## Hf$_{2}$Cr$_{3}$Si in #194
r²SCAN results
highest magnetic moment on any atom: 1.81 μ_B
μ$_{0M}$: 0.00 T
magnitude of the spin polarization at the Fermi level: 0.00 %
min(E$_{non}$-FM) − E$_{FM}$: -20 meV per magnetic atom

## Ti$_{3}$VMo in #160
r²SCAN results
highest magnetic moment on any atom: 1.56 μ_B
μ$_{0M}$: 0.00 T
magnitude of the spin polarization at the Fermi level: 0.00 %
min(E$_{non}$-FM) − E$_{FM}$: -5 meV per magnetic atom

## Sc$_{2}$Co$_{3}$Ga$_{5}$ in #72
r²SCAN results
highest magnetic moment on any atom: 0.87 μ_B
μ$_{0M}$: 0.00 T
magnitude of the spin polarization at the Fermi level: 0.00 %
min(E$_{non}$-FM) − E$_{FM}$: -5 meV per magnetic atom

## Pr4InGe3 in Pmm2
r²SCAN results
remark: 4f moments left out; the magnetic order is undecided
highest magnetic moment on any atom: 0.13 μ_B
μ$_{0M}$: 0.01 T
magnitude of the spin polarization at the Fermi level: 12 %

## ScWO$_{4}$ in #65
r2SCAN+U results
highest magnetic moment on any atom: 0.45 μ_B
μ$_{0M}$: 0.00 T
min(E$_{non}$-FM) − E$_{FM}$: -2 meV per magnetic atom

## Ca4Fe9O17 in P1
r2SCAN+U+rVV10 results
highest magnetic moment on any atom: 3.96 μ_B
μ$_{0M}$: 0.47 T
magnitude of the spin polarization at the Fermi level: 100 %
min(E$_{non}$-FM) − E$_{FM}$: -99 meV per magnetic atom

## Ba3Fe3SbSi2O14 in P321
r²SCAN results
remark: the magnetic order is undecided
highest magnetic moment on any atom: 3.72 μ_B
μ$_{0M}$: 0.17 T
min(E$_{non}$-FM) − E$_{FM}$: -22 meV per magnetic atom
measured: ordered moment 4.26 μB (for Fe, 1.8 K, neutron powder diffraction)

## PaSc$_{2}$Fe in #62
r²SCAN results
remark: the magnetic order is undecided
highest magnetic moment on any atom: 0.18 μ_B
μ$_{0M}$: 0.11 T
magnitude of the spin polarization at the Fermi level: 27 %
min(E$_{non}$-FM) − E$_{FM}$: 2 meV per magnetic atom

## BiIrO4 in P21/c
r²SCAN results
remark: the magnetic order is undecided
highest magnetic moment on any atom: 0.39 μ_B
μ$_{0M}$: 0.00 T
magnitude of the spin polarization at the Fermi level: 0.00 %
min(E$_{non}$-FM) − E$_{FM}$: -3 meV per magnetic atom

## Ti$_{6}$Sn$_{2}$O in #139
r²SCAN results
highest magnetic moment on any atom: 0.51 μ_B
μ$_{0M}$: 0.00 T
magnitude of the spin polarization at the Fermi level: 0.00 %
min(E$_{non}$-FM) − E$_{FM}$: -81 meV per magnetic atom

## CaVOS$_{2}$ in #12
r2SCAN+rVV10 results
highest magnetic moment on any atom: 1.15 μ_B
μ$_{0M}$: 0.15 T
magnitude of the spin polarization at the Fermi level: 81 %
min(E$_{non}$-FM) − E$_{FM}$: 5 meV per magnetic atom

## Ba$_{3}$IrN$_{3}$ in #176
r2SCAN+rVV10 results
highest magnetic moment on any atom: 0.17 μ_B
μ$_{0M}$: 0.00 T
magnitude of the spin polarization at the Fermi level: 0.00 %
min(E$_{non}$-FM) − E$_{FM}$: -22 meV per magnetic atom

## Zr$_{3}$Fe$_{4}$Si$_{4}$ in #71
r²SCAN results
highest magnetic moment on any atom: 2.22 μ_B
μ$_{0M}$: 0.00 T
magnitude of the spin polarization at the Fermi level: 0.00 %
min(E$_{non}$-FM) − E$_{FM}$: -24 meV per magnetic atom

## Fe$_{4}$Ga in #87
r²SCAN results
highest magnetic moment on any atom: 2.74 μ_B
μ$_{0M}$: 1.99 T
magnitude of the spin polarization at the Fermi level: 48 %
min(E$_{non}$-FM) − E$_{FM}$: 176 meV per magnetic atom

## Ba$_{2}$EuCu$_{3}$O$_{7}$ in #47
r²SCAN results
highest magnetic moment on any atom: 6.02 μ_B
μ$_{0M}$: 0.00 T
magnitude of the spin polarization at the Fermi level: 0.00 %
min(E$_{non}$-FM) − E$_{FM}$: -55 meV per magnetic atom

## TaV$_{3}$O$_{6}$ in #146
r2SCAN+U results
highest magnetic moment on any atom: 2.07 μ_B
μ$_{0M}$: 0.22 T
min(E$_{non}$-FM) − E$_{FM}$: -107 meV per magnetic atom

## Mo2O3 in R-3c
HSE results
highest magnetic moment on any atom: 1.07 μ_B
μ$_{0M}$: 0.00 T

## Sc$_{2}$Zr$_{3}$N$_{4}$ in #164
r²SCAN results
remark: the magnetic order is undecided
highest magnetic moment on any atom: 0.06 μ_B
μ$_{0M}$: 0.04 T
magnitude of the spin polarization at the Fermi level: 29 %

## WO2F in I4/mcm
PBE0 results
highest magnetic moment on any atom: 0.41 μ_B
μ$_{0M}$: 0.00 T

## SnV$_{3}$O$_{8}$ in #1
r2SCAN+U results
highest magnetic moment on any atom: 0.85 μ_B
μ$_{0M}$: 0.28 T
min(E$_{non}$-FM) − E$_{FM}$: 5 meV per magnetic atom

## VFe$_{14}$Ge in #65
r²SCAN results
highest magnetic moment on any atom: 2.82 μ_B
μ$_{0M}$: 2.07 T
magnitude of the spin polarization at the Fermi level: 37 %

## TlMnCl$_{3}$ in #62
r²SCAN results
highest magnetic moment on any atom: 4.39 μ_B
μ$_{0M}$: 0.00 T
min(E$_{non}$-FM) − E$_{FM}$: -64 meV per magnetic atom
measured: TlMnCl3 (phase not stated): ordered moment 4.7 μB (for Mn, 4.2 K, neutron diffraction)

## Cu2MnGeS4 in Pmn21
r²SCAN results
highest magnetic moment on any atom: 4.15 μ_B
μ$_{0M}$: 0.00 T
min(E$_{non}$-FM) − E$_{FM}$: -7 meV per magnetic atom
measured: ordered moment 4.3 μB (for Mn, neutron diffraction)

## farringtonite-type Co3(PO4)2 in P21/c
r2SCAN+U results
highest magnetic moment on any atom: 2.65 μ_B
μ$_{0M}$: 0.00 T
min(E$_{non}$-FM) − E$_{FM}$: -6 meV per magnetic atom
measured: ordered moment 3.77 μB (single crystal, for Co, 4.2 K, single-crystal neutron diffraction)